Computed values

Calculations on B3N2P (I-4m2) with GAM yield an E<sub>f</sub> of -0.17 eV/atom.
With PET-MAD-S 1.6+D3(BJ) (machine-learned potential), we obtain for LuAt<sub>3</sub> (Cmcm) an E<sub>f</sub> of -1.29 eV/atom.
With r2SCAN meta-GGA, we obtain for Cu<sub>2</sub>Ag<sub>3</sub> (Immm) a calculated electronic band gap of 0.00 eV.
With r2SCAN meta-GGA, we obtain for CaAg<sub>5</sub> (P6/mmm) a resistivity ρ at 300 K of 6.9 μΩ cm.
Calculations on half-Heusler HfPtGe (F-43m) with rSCAN yield an average electron effective mass of 0.97 m_0.
Calculations on TaNb<sub>2</sub>Mo<sub>3</sub> (P4/mmm) with HSE06 hybrid DFT yield a calculated electronic band gap of 0.00 eV.
With HSE06 hybrid DFT, we obtain for La<sub>5</sub>YIn<sub>2</sub>N<sub>2</sub> (I4/mmm) an atomic volume of 26.3 Å^3/atom.
Calculations on Ba5SrO2S4 (C2/m) with SevenNet-0 (machine-learned potential) yield a polycrystalline transverse sound velocity of 2.003 km/s and a Θ<sub>D</sub> (elastic) of 218.8 K.
Calculations on TlAlMo<sub>2</sub>O<sub>8</sub> (P-3m1) with r2SCAN meta-GGA yield a lowest zone-center optical phonon frequency (negative if imaginary) of -27.85 cm-1, a ⟨ε<sub>∞</sub>⟩ of 3.257 and a n<sub>∞</sub> (orientational average) of 1.805.
With PET-OMat-S (machine-learned potential), we obtain for K2NiF4-type Ca<sub>2</sub>SiO<sub>4</sub> ((100) biaxial strain, ε = +1%) a lowest zone-center optical phonon frequency (negative if imaginary) of 192.8 cm-1.
Calculations on ordered Mg<sub>0.5</sub>Hg<sub>0.5</sub>Te (Pmn2<sub>1</sub>) with PET-OMat-S (machine-learned potential) yield an atomic volume of 35.6 Å^3/atom.
With HSE06 hybrid DFT, we obtain for Rb<sub>2</sub>MnF<sub>4</sub> (I4/mmm) (remark: not the ground state) a maximum site-projected spin moment of 4.460 μB.
In experiments on unstrained KYS2 (R-3m), the volume is 25.54 Å³/atom (293 K, diffraction). With GGA-PBEsol, we obtain for KYS<sub>2</sub> (R-3m) ((11-20) biaxial strain, ε = +1%) an atomic volume of 25.4 Å^3/atom.
With HSE06 hybrid DFT, we obtain for CdZn<sub>2</sub>Se<sub>3</sub> (P3m1) (under 4.5 GPa) a lattice parameter along the a axis of 4.027 Å, a unit-cell parameter c of 9.986 Å, a theoretical density of 5.684 g/cm³, an average nearest-neighbor distance of 2.443 Å, a distance from selenium to the closest atom in its first coordination shell of 2.408 Å and a longest center-to-vertex distance in the Se coordination polyhedron of 2.583 Å.
Calculations on Ta<sub>5</sub>Re (P4/mmm) with SevenNet-l3i5 (machine-learned potential) (remark: without LO-TO splitting) yield a highest phonon wavenumber at q = 0 (without LO–TO splitting) of 161 cm-1.
With HSE12s, we obtain for MgZn3Si4O12 (C2) a calculated electronic band gap of 5.99 eV.